We ran hybrid DFT (HSE06) on Co2Pd2Cu3 (#44) (uniaxial strain ε = +2% along [100]) and found that its magnetization M is 0.71 μB per atom.

We ran hybrid DFT (HSE06) on Mg2HfZrN4 (#10) ((001) in-plane biaxial strain of +2%) and found that its theoretical energy gap is 2.04 eV.

We ran LDA+SOC on Na2Se5 (#12) and found that its theoretical minimum direct band gap is 0.677 eV.

When CTe2 (#60) ((001) in-plane biaxial strain of -1.6%) is calculated with DFT (r2SCAN), the theoretical minimum direct band gap is 1.071 eV.

When Ta2Co (#140) is calculated with DFT-PBEsol, the V/N is 15.1 Å^3/atom. Experimentally, it has a volume of 15.49 Å³/atom (diffraction).

When FeCu2 (#11) (+1.5% shear, axes [100] and [010]) is calculated with MACE-MPA-0 (machine-learned potential) (remark: not the ground state), the strain energy is 0.750 meV/atom and the shear stress is 1.329 GPa.

We ran DFT (LDA) on Zr2Ti2CrN5 (#8) (spiral order, spins rotating in 120° steps) and found that its magnetization M is 0.00 μB per atom.

When Co2C (#60) (at the lattice parameters of Co2N) is calculated with HSEsol, the theoretical energy gap is 0.00 eV.

When SbGa3N4 (#8) is calculated with PET-OMat-S (machine-learned potential), the polycrystalline shear modulus in the Voigt-Reuss-Hill approximation is 36.11 GPa, the polycrystalline Young's modulus (Hill) is 92.17 GPa, the νH is 0.276, the polycrystalline longitudinal elastic wave velocity vl is 4.831 km/s, the vt (polycrystal) is 2.686 km/s and the θD^el is 353.1 K.

When Mo3RuIrPt (#38) (uniaxial strain ε = -2.4% along [001]) is calculated with DFT (r2SCAN), the theoretical energy gap is 0.00 eV.

When La4WAs2Te (P2/m) is calculated with DFT (r2SCAN), the θD^el is 222.2 K.

We ran MACE-MPA-0 (machine-learned potential) on ScAsO3 (#160) and found that its bulk modulus is 81 GPa.

We ran DFT-PBEsol on CoNi4 (#87) and found that its theoretical density is 9.403 g/cc, its mean distance to the closest neighbouring atom is 2.439 Å, its unit cell dimension a is 5.477 Å, its lattice parameter c is 3.459 Å and its mean distance between the cobalt site and the 12 closest atoms is 2.446 Å.

When O1-NiO2 (P-3m1) is calculated with mTASK, the electron effective mass is 1.09 mₑ.

When La2Fe2SiGe3 (#8) is calculated with hybrid DFT (HSE06), the theoretical energy gap is 0.00 eV.

When HgCd4Te5 (#160) is calculated with DFT (LDA), the single-crystal elastic constant C44 is 13.13 GPa, the νH is 0.350, the polycrystalline longitudinal elastic wave velocity vl is 3.211 km/s, the vt (polycrystal) is 1.542 km/s and the θD^el is 159.9 K.